DFT results

1. tetragonal BaAg₂SnSe₄ in I4̄2m: BLYP calculated VBM–CBM gap 0.00 eV [lab value: BaAg2SnSe4 (I222): band gap 1.42 eV (298 K, diffuse reflectance)]
2. LiTaO3 in R-3c, +6.75% shear strain between [0001] and [1-100]: GW (G0W0@PBE) calculated minimum vertical band gap 4.561 eV [lab value: unstrained LiTaO3 (R3c): smallest direct gap 4.9 eV (298 K)]
3. orthorhombic Mo₂NbSnS₈ in Amm2, -1.6% uniaxial strain along [001]: r2SCAN electronic density of states near the Fermi level (within about 0.4 eV) 0.364 states/eV per atom
4. orthorhombic Na₂PtS₂ in Immm, +1.6% uniaxial strain along [010]: r2SCAN reciprocal of the direction-averaged inverse hole effective mass 1.146 m_e, total energy per atom referenced to zero strain 1.124 meV atom⁻¹, uniaxial stress (+ tensile, − compressive) 1.204 GPa